Simulation summary

According to PBE, AuHf2 (I4/mmm) (+3% equibiaxial strain in (001)) has a DOS near EF (about ±0.2 eV) of 0.485 states/eV per atom, a mean carrier speed at the Fermi energy of 3.899 10⁵ m/s, a strain energy of 16.22 meV per atom and an average in-plane stress (σxx + σyy)/2 (tensile > 0) of 4.049 GPa.

According to GFN1-xTB (tight binding), SnGe3 (P-4m2) (+2% equibiaxial strain in (100)) has a softest optical mode frequency at q = 0 (negative if unstable) of 54.33 cm⁻¹.

According to PBEsol, Nb2O5 (Pmm2) has a volume per atom of 12.3 Å^3/atom. Experimentally, Nb2O5 (C2/c) has a volume of 11.91 Å³/atom (diffraction).

At the PBEsol level, Ti8C5 (R-3m) shows a DOS near EF (about ±0.4 eV) of 0.505 states/eV per atom.

According to PET-OMat-S (machine-learned potential), HfSi5C3Ge3 (Pm) has a softest optical mode frequency at q = 0 (negative if unstable) of -41.31 cm⁻¹.

At the PBEsol level, alpha-cristobalite SiO2 (P41212) (+1.2% uniaxial strain along [100]) shows an electron effective mass m* of 0.55 m0. When SiO2 (amorphous) is measured, the electron mass is 0.5 m_e (film, tunnelling effective mass, thermally grown thin oxide, Fowler-Nordheim tunnelling).

According to WC, fcc La (Fm-3m) has a B0 of 27 GPa. As measured, it has a bulk modulus of 24.8 GPa (fcc).

According to PET-OMat-S (machine-learned potential), Hf3SiNb2N6 (P-3m1) (uniaxial [11-20] strain of +0.5%) has a volume per atom of 11.0 Å^3/atom.

According to PBE, La2PN (P4/mmm) has a volume per atom of 23.5 Å^3/atom.

At the r2SCAN level, Pd2GeSi (P21/m) (shear strain of +1.5% between the [001] and [100] directions) shows a DOS near EF (about ±0.2 eV) of 0.277 states/eV per atom, a strain energy of 0.999 meV per atom and a shear stress σs of 1.391 GPa.

According to PBEsol, AlB3P4 (P-43m) (remark: without LO-TO splitting) has a maximum zone-center phonon frequency (no LO-TO splitting) of 698 cm⁻¹.

At the PET-OMAD-S (machine-learned potential) level, LiSb2 (Pa-3) shows a softest optical mode frequency at q = 0 (negative if unstable) of -61.40 cm⁻¹.

According to PBEsol, GeSi5 (C2/m) has a calculated E_gap of 0.45 eV.

At the PBE level, WMo2 (C2/m) (-1% biaxial strain in the (001) plane) shows a DOS near EF (about ±0.2 eV) of 0.540 states/eV per atom.

At the PBEsol level, LaLiCs2Cl6 (P4/mmm) (remark: doubtful) shows a harmonic mean of the directional hole effective masses of 4.049 m0.

At the PBEsol level, Zn2Cu3O5 (R-3m) shows a calculated density of 7.105 g/cm3, an avg. NN distance rNN of 2.106 Å, a unit cell dimension a of 2.985 Å, a unit-cell edge length c of 36.46 Å and an average Cu-site bond length (6 nearest neighbors) of 2.108 Å.

According to PET-OMat-S (machine-learned potential), ZnTe (P63mc) has a volume per atom of 29.5 Å^3/atom. In the lab, ZnTe (F-43m) shows a volume of 28.22 Å³/atom (diffraction).

At the r2SCAN level, V2TeO6 (P42/mnm) shows a largest atomic spin magnetic moment of 1.730 μB.

At the WC level, TlYBr4 (Cmmm) (+2.25% strain along the [001] axis, no transverse cell relaxation) shows a calculated E_gap of 2.92 eV.

According to LDA (VWN), beta-GaS (uniaxial [1-100] strain of +1.5%) has a calculated minimum direct energy gap of 1.277 eV. Experimentally, unstrained GaS (P63/mmc) has a smallest direct gap of 2.92 eV (modulated reflectance at room temperature).

According to PBE, Au5Mn4Ta6 (Pnnm) has a unit cell dimension a of 9.806 Å, a lattice constant b of 9.836 Å and a unit-cell edge length c of 5.207 Å.

At the PBE level, LuNi5 (P6/mmm) shows a calculated E_gap of 0.00 eV.

At the MACE-MPA-0 (machine-learned potential) level, CoNaCl3 (Cmcm) shows an enthalpy of formation of -1.11 eV per atom.

At the HSE06 level, V3MoO8 (C2/m) ((001) biaxial strain, ε∥ = +1.5%, ε⊥ = 0) shows a total magnetic moment per atom of 0.42 μB/atom.